Compound & Symmetry & Case & Theory & Remark & Result & experiment \\
\hline
ReMoO$_6$ & P4/mmm & - & revTPSS & - & DOS within ~0.2 eV of E$_F$ 0.159 states/eV per atom & - \\
Cs$_2$RbAsF$_6$ & Fm$\bar{3}$m & - & r2SCAN meta-GGA & - & Poisson's ratio (Voigt–Reuss–Hill average) 0.330; polycrystalline longitudinal elastic wave velocity v$_l$ 3.542 km/s; polycrystalline transverse sound velocity 1.784 km/s; Debye characteristic temperature from elastic data 216.2 K & - \\
CrBiTe2 & R-3m & - & r2SCAN meta-GGA & - & magnetic moment per atom 0.0 μ_B/atom & - \\
YScN2 & C2 & -1% biaxial strain in the (010) plane & MACE-MPA-0+D3(BJ) (machine-learned potential) & - & cell volume per atom 13 Å³/atom & - \\
MgSc$_2$S$_4$ & Fd$\bar{3}$m & +3% uniaxial strain along [001], other dimensions held & DFT (PBEsol) & - & mean nearest-neighbour (NN) spacing 2.502 angstrom; shortest center-to-vertex distance in the Sc coordination polyhedron 2.579 angstrom; longest Sc bond length in the first coordination shell 2.599 angstrom & - \\
Pb$_3$Ge$_2$Sn & I$\bar{4}$m2 & - & r2SCAN meta-GGA & - & cell volume per atom 34 Å³/atom & - \\
La2AlInO6 & R-3 & - & WC & - & formation energy from the elements -2.9 eV atom⁻¹ & - \\
UNi$_2$Si$_2$ & P4/nmm & - & DFT (PBEsol) & not the ground state & crystallographic density D$_x$ 9.569 g/cm3; mean nearest-neighbour (NN) spacing 2.418 angstrom; cell parameter a 3.938 angstrom; cell length c 9.212 angstrom; mean first-shell distance at the Ni site 2.288 angstrom & - \\
MgGa$_3$ & Pm$\bar{3}$m & - & DFT (PBEsol) & doubtful & average band velocity magnitude at E$_F$ 12.22 10⁵ m/s & - \\
Sr2AlNbO6 & C2/m & on the lattice of Sr2TiNbO6 & HSE06+BSE & - & binding energy of the first direct exciton 0.800 eV; index of refraction n at a wavelength of 589 nm accounting for electron-hole attraction 2.204 & - \\
C$_4$H$_6$N$_4$O$_3$Se$_2$ & P$\bar{1}$ & -0.8% biaxial strain in the (100) plane & r2SCAN+D3(BJ) & doubtful & m$_h$* (harmonic average over directions) 5.908 m_0 & - \\
TaCoNi$_2$ & I4/mmm & - & SevenNet-l3i5 (machine-learned potential) & - & isotropic shear modulus μ (Hill approximation) 51.39 GPa; E$_{Hill}$ 142.0 GPa; energy relative to the Amm2 phase 35.32 meV atom⁻¹; Poisson's ratio (Voigt–Reuss–Hill average) 0.382 & - \\
Zn2In2As2SeS & Pm & - & r2SCAN meta-GGA & - & median optical transition energy 4.697 eV & - \\
ScNbO$_4$ & Cmmm & - & SevenNet-l3i5 (machine-learned potential) & - & bulk modulus B$_0$ 186 GPa & - \\
MgAl2O4 & Cmcm & - & DFT (PBEsol) & - & cell volume per atom 9 Å³/atom & MgAl2O4 (Fd-3m): volume = 9.87 Å³/atom (diffraction) \\
Al2Cu3 & R-3m & - & PET-OMat-S (machine-learned potential) & - & cell volume per atom 13 Å³/atom & - \\
Sc$_6$CN$_2$ & C2/m & - & DFT (PBEsol) & - & Debye characteristic temperature from elastic data 539.4 K & - \\
NbC & P63/mmc & - & DFT (PBEsol) & - & polycrystalline transverse sound velocity 4.723 km/s; Debye characteristic temperature from elastic data 703.4 K & NbC (Fm-3m): Debye temperature = 761 K (calorimetric, per gram-atom of alloy, low-temperature heat capacity) \\
C$_{20}$H$_{28}$O$_4$ & P$\bar{1}$ & - & SevenNet-l3i5 (machine-learned potential) & doubtful: it includes the strain energy of another functional's geometry & formation energy from the elements -0.2 eV atom⁻¹ & - \\
Ta$_8$Nb$_2$MnMo & I4/mmm & - & r2SCAN meta-GGA & - & DOS within ~0.4 eV of E$_F$ 0.994 states/eV per atom & - \\
Ti$_4$FeCu$_3$ & P4/mmm & - & DFT (PBEsol) & - & magnetic moment per atom 0.2 μ_B/atom & - \\
Hf$_2$TaSnS$_8$ & P3m1 & - & DFT-LDA & - & formation energy from the elements -1.4 eV atom⁻¹ & - \\
Cs4CdZnGe2 & C2/m & -1.5% biaxial strain in the (001) plane & DFT (PBEsol) & - & effective mass of electrons 0.37 m_0 & - \\
Ni$_5$B$_2$ & Cmmm & spins ferromagnetic & HSE06 hybrid DFT & doubtful & formation energy from the elements -0.1 eV atom⁻¹ & - \\